First-principles data

Q: What does SevenNet-l3i5+D3(BJ) (machine-learned potential) give for YInH6O6 [P-6] (remark: doubtful: the cell and its end members may not have kept one structure)?
A: The enthalpy of mixing ΔH_mix from the P63/m end members YH3O3 and InH3O3 is 22.95 meV/atom.

Q: What does Vashishta (force field) give for SiO2(0 1 0) surface [No. 33] (14.1 Å thick)?
A: The E_surf is 0.3 J m-2.
In experiments on SiO2 (amorphous), the mean surface energy is 0.26 J/m² (siloxane (Si-O-Si) surface).

Task: estimate the DFT-PBE result for an ultrathin sheet of TiBr3 (remark: doubtful).
Answer: density of states within about 0.4 eV of the Fermi energy 0.769 states/eV per atom and spin polarisation near the Fermi level 98.21 %

Q: What does PBE+D3(BJ) give for Al at the Si position in β-Si3N4 (1 out of 12) (remark: doubtful: the moment doesn't fit the electron count, so bands are partly filled on this k-mesh)?
A: The total spin magnetic moment of the cell is 0.737 μB and the largest local spin magnetic moment μ_spin is 0.069 μB.

Q: What does DFT-PBE give for a slab model of the (110) surface of NaLaO2 (approx. thickness 8 Å, Dy instead of the outermost La)?
A: The EA is 2.5 eV.

Task: estimate the DFT-PBE result for w-BN(11-20) surface [No. 186] (6.4 Å thick).
Answer: calculated minimum direct band gap 4.029 eV
Experiment gives BN (hexagonal (h-BN), P63/mmc) a smallest direct gap of 6.45 eV (film, doped, 300 K, photocurrent excitation spectroscopy).

Q: What does DFT-r2SCAN give for neutral interstitial C in Zr2CSn MAX phase [No. 194] (32-site supercell)?
A: The maximum host-atom displacement is 0.649 angstrom.

Task: estimate the DFT-PBEsol result for the (001) surface of CdSe2O5 [C2/c] (7.8 Å film).
Answer: mean distance to the closest neighbouring atom 1.767 angstrom, z_max − z_min of the slab's atomic positions 6.819 angstrom and shortest interatomic distance d_min 1.670 angstrom

Q: What does optB88-vdW give for a neutral Ge vacancy in zinc-blende Si0.5Ge0.5 [No. 216] (in the germanium-rich limit, using a cell of 54 atoms) (remark: doubtful: it includes the strain energy of another functional's geometry)?
A: The E_f is 2.5 eV.

Q: What does DFT-PBE give for TiN(1 1 0) surface (9.0 Å thick)?
A: The mean distance to the closest neighbouring atom is 2.050 angstrom, the z_max − z_min of the slab's atomic positions is 7.448 angstrom and the shortest interatomic distance d_min is 1.994 angstrom.

Q: What does DFT-PBEsol give for HgCdSTe [No. 160]?
A: The cell parameter a is 4.358 angstrom, the c-axis length is 21.46 angstrom, the volumetric mass density is 6.669 g/cm^3, the mean distance to the closest neighbouring atom is 2.613 angstrom and the shortest interatomic distance d_min is 2.544 angstrom.

Task: estimate the DFT-r2SCAN result for IrGe(0 0 1) surface [No. 62] (6.3 Å thick) (remark: doubtful: the average over energy may be far from the value at the Fermi level itself, and can even change the other way).
Answer: density of states within about 0.2 eV of the Fermi energy 0.426 states/eV per atom

Task: estimate the DFT-PBEsol result for the (110) surface of Na2HgO2 [I4/mmm] (9.8 Å film).
Answer: ionization energy 4.9 eV

Q: What does DFT-r2SCAN give for GaAlPSb(11-20) surface [No. 160] (6.3 Å thick)?
A: The EA is 4.9 eV.

Q: What does DFT-PBEsol give for ilmenite NiTiO3(0001) surface [No. 148] (18.1 Å thick)?
A: The E_surf is 1.5 J m-2.

Task: estimate the BLYP result for F substituting for O (6-fold site) in Sr2HfRuO6 [I4/m] (16.7% F).
Answer: total spin magnetic moment of the cell 1 μB and largest local spin magnetic moment μ_spin 0.717 μB

Q: What does DFT-PBEsol give for C at the N position (site 2 of 6) in YScInN3 [No. 8] (1 out of 12)?
A: The substitution energy is 3.8 eV.

Task: estimate the DFT-PBEsol result for rock-salt YSb(0 0 1) surface (15.3 Å thick).
Answer: work function φ 4.1 eV

Q: What does DFT-PBEsol give for Sr2HfTiO6 [No. 123]?
A: The cell parameter a is 5.654 angstrom, the c-axis length is 4.033 angstrom, the volumetric mass density is 6.410 g/cm^3, the mean distance to the closest neighbouring atom is 2.141 angstrom and the average distance d_avg from Sr to the 12 nearest atoms is 2.836 angstrom.

Q: What does DFT-PBEsol give for rutile GeO2(1 0 1) surface (4.8 Å thick)?
A: The EA is 5.5 eV.

Task: estimate the HSE06@PBE result for ordered GaTe0.5Se0.5 [No. 160].
Answer: calculated energy band gap 0.7 eV
In experiments on GaTe0.5Se0.5 (alloy, monoclinic, C2/m), the band gap is 1.8 eV (nanostructure, photoluminescence).

Task: estimate the DFT-r2SCAN result for Sn2SO3 [No. 166].
Answer: cell parameter a 6.727 angstrom, c-axis length 15.20 angstrom, volumetric mass density 5.309 g/cm^3, mean distance to the closest neighbouring atom 2.178 angstrom and average distance d_avg from S to the 3 nearest atoms 2.531 angstrom

Task: estimate the DFT-PBEsol result for RuGe2 [No. 225].
Answer: cell parameter a 5.859 angstrom, volumetric mass density 8.134 g/cm^3, mean distance to the closest neighbouring atom 2.537 angstrom and shortest interatomic distance d_min 2.537 angstrom

Task: estimate the DFT (LDA) result for neutral P on the As site (next to 1 Al and 3 In) in In3Al2PAs4 [No. 8] (vs. pure elements, 30 atoms/cell).
Answer: E_f -0.2 eV

Task: estimate the DFT-PBE result for PtPb [No. 194].
Answer: density of states within about 0.2 eV of the Fermi energy 0.442 states/eV per atom and Fermi-surface average of v_F 8.637 10⁵ m/s

Q: What does DFT-PBEsol give for beta-MoGe2?
A: The atomic volume is 15 Å3/atom.
Experiment gives MoGe2 (Pnma) a volume of 15.65 Å³/atom (diffraction).

Q: What does DFT-PBEsol give for P at the C position (next to 3 Ti and 3 W) in WTi3C4 [No. 166] (1 out of 16)?
A: The cell parameter a is 3.077 angstrom, the c-axis length is 30.17 angstrom, the mean dopant–neighbour distance over the 6 closest atoms is 2.360 angstrom and the ΔV/V (per-atom volumes) is 3.334 %.

Q: What does DFT-PBEsol give for ordered In0.75Ga0.25As [No. 38]?
A: The bulk modulus B_0 is 58 GPa.

Q: What does MS2 give for a neutral Al vacancy (site 2 of 2) in Ga2AlP3 [P3m1] (48-atom cell, from the pure elements) (remark: doubtful: it includes the strain energy of another functional's geometry)?
A: The E_f is 5.2 eV.

Task: estimate the PBE+D3(BJ) result for an ultrathin sheet of Hf2SSe2Te [No. 6] (number of layers: 2).
Answer: mean distance to the closest neighbouring atom 2.637 angstrom, thickness d from the bottommost to the topmost atom 9.817 angstrom and average interlayer distance d 6.326 angstrom

Q: What does PBEsol+D3 give for ordered Mg0.5Cd0.5Cl2 [No. 12]?
A: The atomic volume is 23 Å3/atom.

Task: estimate the AM05 result for a neutral Zr vacancy (8-fold site) in Zr3GeO8 [No. 121] (vs. pure elements, 24 atoms/cell) (remark: doubtful: it includes the strain energy of another functional's geometry).
Answer: E_f 16.8 eV